DFT (r2SCAN) run on trigonal Al₆P₃AsSb₂ (P3m1) finished: m_h* (harmonic average over directions) = 0.284 m_0, arithmetic mean of the Voigt and Reuss shear moduli = 42.53 GPa, polycrystalline Young's modulus (Hill) = 106.8 GPa, elastic modulus C11 = 136.1 GPa, elastic modulus C12 = 43.30 GPa
DFT-LDA run on Nb3Cr5 (Im-3m) finished: electronic density of states near the Fermi level (within about 0.2 eV) = 0.646 states/eV per atom
G0W0+BSE run on wolframite-type magnesium tungsten oxide (P2/c), +1% biaxial strain in (001), no Poisson relaxation finished: binding energy of the lowest Q = 0 exciton = 1.111 eV, lowest bright exciton energy = 4.474 eV, RI at 589 nm (incl. excitons) = 2.128 [observed: unstrained MgWO4 (P2/c): refractive index 2.016 (at 1064 nm, middle principal value, prisms)]
r²SCAN+rVV10 run on Sn3SiC6 (R3m) finished: electronic density of states near the Fermi level (within about 0.2 eV) = 0.190 states/eV per atom
DFT (r2SCAN) run on tetragonal NpCuSbO (P4/nmm) finished: net magnetic moment μ = 0.83 μB/atom
AM05 run on AgNiO2 (C2/c) finished: electronic density of states near the Fermi level (within about 0.2 eV) = 0.431 states/eV per atom, DOS spin polarization near E_F = 30.08 %, largest local magnetic moment (spin contribution) = 0.557 μ_B [observed: AgNiO2 (2H hexagonal, charge-ordered sqrt3 x sqrt3 cell, P6322): ordered moment 1.522 μB (for Ni, 4 K, neutron powder diffraction)]
DFT (r2SCAN) run on rhombohedral Cd₄La₃CePd₈ (R3̄m) finished: mean atomic volume = 21.8 Å³/atom
BEEF-vdW run on Y2Sc2BiS3 (Cmmm) finished: mean atomic volume = 22.2 Å³/atom
PET-OMat-S (machine-learned potential) run on orthorhombic Fe₇Pt (Pmmm) finished: mean atomic volume = 12.3 Å³/atom
DFT (r2SCAN) run on AgCNSe (Pnnm), -2.4% biaxial strain in the (010) plane finished: mean atomic volume = 21.6 Å³/atom
DFT (r2SCAN) run on Pd5Mg (P-62m) finished: mean atomic volume = 15.1 Å³/atom
DFT (r2SCAN) run on tetragonal ordered Sn₀.₈Ge₀.₂Te (I4/mmm), -1.5% axial strain in the [001] direction finished: strain energy = 3.112 meV atom⁻¹, uniaxial stress σ (positive in tension) = -2.094 GPa